{"formula": "MgS", "sg": "No. 186", "case": "P = 6 GPa", "measured": "MgS (rock salt, Fm-3m) at ambient pressure: static permittivity 11", "xc": "PBEsol", "static dielectric constant": 6}
{"formula": "KLa2TaO6", "sg": "No. 99", "xc": "MACE-MPA-0 (machine-learned potential)", "remark": "without LO-TO splitting", "highest optical phonon frequency at Γ [1/cm]": 732}
{"formula": "Cu2Sb-type Mn2Sb", "measured": "volume 18.17 Å³/atom (diffraction)", "xc": "rSCAN", "cell volume per atom [Å^3/atom]": 19}
{"formula": "cubic InN", "case": "(001)-plane biaxial strain: -3%", "xc": "PBE", "wavenumber of the lowest-lying optical phonon at the Brillouin zone centre (negative if imaginary) [1/cm]": 436.4}
{"formula": "cinnabar-phase CdTe", "measured": "CdTe (phase not stated): band gap 1.5 eV (bulk crystal)", "xc": "revPBE", "remark": "doubtful: the gap is so narrow that the bands may be crossed or inverted", "calculated bandgap [eV]": 0.1}
{"formula": "Li8VO6", "sg": "R-3", "case": "+1.5% biaxial strain in the (0001) plane", "xc": "PBE", "remark": "doubtful", "spin polarization near EF [%]": 99.67}
{"formula": "GeSi5", "sg": "No. 119", "case": "(110)-plane biaxial strain: -1.5%", "xc": "PBEsol", "cell volume per atom [Å^3/atom]": 20}
{"formula": "GeSi3O8", "sg": "No. 5", "case": "-1% uniaxial strain parallel to [001]", "xc": "PET-OMAD-S (machine-learned potential)", "cell volume per atom [Å^3/atom]": 15}
{"formula": "MnS", "sg": "No. 194", "case": "same cell size and shape as MnSe", "measured": "unstrained MnS (NaCl type, Fm-3m): Debye temperature 419 K (from elastic constants)", "xc": "PET-OMat-S (machine-learned potential)", "arithmetic mean of the Voigt and Reuss shear moduli [GPa]": 14.23, "Hill Young's modulus EH [GPa]": 35.76, "Poisson's ratio νH in the Hill approximation": 0.257, "isotropic aggregate VP [km/s]": 3.391, "isotropic aggregate VS [km/s]": 1.941, "Debye temperature from elastic wave velocities [K]": 240.1}
{"formula": "GeSiS4", "sg": "I-4", "case": "+1.2% uniaxial strain along [110]", "xc": "WC", "calculated bandgap [eV]": 1.9}
{"formula": "Lu2YN3", "sg": "No. 71", "xc": "PBEsol", "remark": "doubtful: so small a gap may close between the k-points", "calculated bandgap [eV]": 0.1}
{"formula": "PbMgSe2", "sg": "No. 166", "xc": "SevenNet-0 (machine-learned potential)", "formation energy [eV per atom]": -0.9}
{"formula": "MoAg", "sg": "No. 65", "case": "(100)-plane biaxial strain: +2%", "xc": "PBE", "remark": "without LO-TO splitting", "highest optical phonon frequency at Γ [1/cm]": 191}
{"formula": "InGaTe2", "case": "freestanding sheet", "xc": "HSE03", "calculated Eg (direct) [eV]": 1.797}
{"formula": "Ga5AlN6", "sg": "P3m1", "case": "-1.5% biaxial strain in the (0001) plane", "xc": "GFN1-xTB (tight binding)", "cell volume per atom [Å^3/atom]": 13}
{"formula": "monoclinic HfO2", "measured": "highest zone-centre phonon 774 cm⁻¹ (monoclinic, highest Raman-active mode, Raman spectroscopy)", "xc": "PBEsol", "remark": "without LO-TO splitting", "highest optical phonon frequency at Γ [1/cm]": 768}